Computed values

| formula | space group | case | theory | remark | result | lab value |
|---|---|---|---|---|---|---|
| lonsdaleite (C) | P6_3/mmc | -3% (10-10) biaxial strain | AIREBO (force field) | - | volume 5 Å³ per atom | unstrained C (P63/mmc): volume 5.56 Å³/atom (diffraction) |
| intermetallic CoCu3 | Cmme | - | PBEsol | - | density of states within about 0.2 eV of the Fermi level 0.601 states/eV per atom; spin polarisation near the Fermi level -48.32 %; largest spin moment on one atom 1.679 μB | - |
| In4GaPSb4 | Cm | - | PBE | - | volume 33 Å³ per atom | - |
| cadmium iodide (CdI2) | P4_2/nmc | - | r2SCAN+D3(BJ) | - | density 4.920 g/cm³; lattice constant a 4.400 Å; mean distance from the Cd site to its 4 nearest neighbours 2.807 Å | CdI2 (α (C6), P-3m1): density 5.67 g/cm³ |
| KAgO | F-43m | - | HSE06 | - | computed smallest direct gap 0.901 eV | - |
| HgZnSiSe2S2 | P-4 | +3% (110) biaxial strain | PBE0 | - | computed band gap 2.5 eV | - |
| YScIn2N4 | Imma | Imma order with 62% unlike pairs | AM05 | doubtful: it includes the strain energy of another functional's geometry | energy relative to the Cmmm order -3.514 meV/atom | - |
| calcite-type AlBO3 | R-3c | +3% biaxial strain in the (0001) plane | PET-OMat-S (machine-learned potential) | - | volume 9 Å³ per atom | unstrained AlBO3 (R-3c): volume 7.91 Å³/atom (diffraction) |
| ordered Hf0.75Zr0.25SeTe | - | ultrathin sheet | LDA | - | work function 5.0 eV | - |
| intermetallic TbCoBi3 | Pbcm | - | PBE | - | energy of formation -0.3 eV per atom | - |
| tantalum tungsten molybdenum carbide (TaW2Mo2C5) | P3m1 | P3m1 ordering, 20% unlike pairs | r²SCAN | - | density of states within about 0.4 eV of the Fermi level 0.280 states/eV per atom; energy relative to the P3m1 order with 7% unlike pairs 0.504 meV/atom | - |
| PtNi2TeO6 | R3 | - | PBE | - | volume 12 Å³ per atom | - |
| intermetallic MnCoPtNi5 | Pmmm | -0.5% (001) biaxial strain | PBE | - | net moment 1.0 μB per atom | - |
| H4NF | P6_3mc | - | r²SCAN | - | mean electron mass 0.63 electron masses | - |
| indium aluminum phosphide (In5AlP6) | Pm | +1% (001) biaxial strain | HSE06@PBE | - | computed smallest direct gap 1.351 eV | - |
| intermetallic Er2Fe2RhSn5 | Ibam | - | PBE | 4f levels left out | computed gap between filled and empty bands at the mesh's k-points, which can be wider than the band gap (0 if under 0.1 eV) 0.00 eV | - |
| indium gallium aluminum phosphide (InGa2Al3P6) | P31m | - | r2SCAN+D3(BJ) | without LO-TO splitting | top optical phonon 433 cm⁻¹ | - |
| ordered Ba0.5Sr0.5ZrO3 | P4/mmm | +3.6% (001) biaxial strain | PBEsol | doubtful | energy relative to the unstrained cell 37.85 meV/atom | - |
| copper chloride (CuCl) | I4_1/amd | uniaxial strain ε = +2.4% along [100] | HSE06 | - | computed smallest direct gap 2.804 eV | unstrained CuCl (F-43m): band gap 3.3 eV (at the zone centre) |
| K2BrI | P4/mmm | +4.5% shear strain between [100] and [001] | HSE06@PBE | - | computed smallest direct gap 4.244 eV | - |
| SmLaSb2Te2 | P4mm | - | PET-OMat-S (machine-learned potential) | - | lowest optical phonon at the zone centre (negative if imaginary) 17.35 cm⁻¹ | - |
| intermetallic CoNi | P6_3/mmc | - | rSCAN | - | computed band gap 0.0 eV | - |
| rock salt RbCl | Fm-3m | - | PBEsol | - | volume 35 Å³ per atom | volume 35.60 Å³/atom (diffraction) |
| PdNi3Ge2Si2 | Pm | +0.8% (100) biaxial strain | LDA | doubtful | energy relative to the unstrained cell 1.495 meV/atom | - |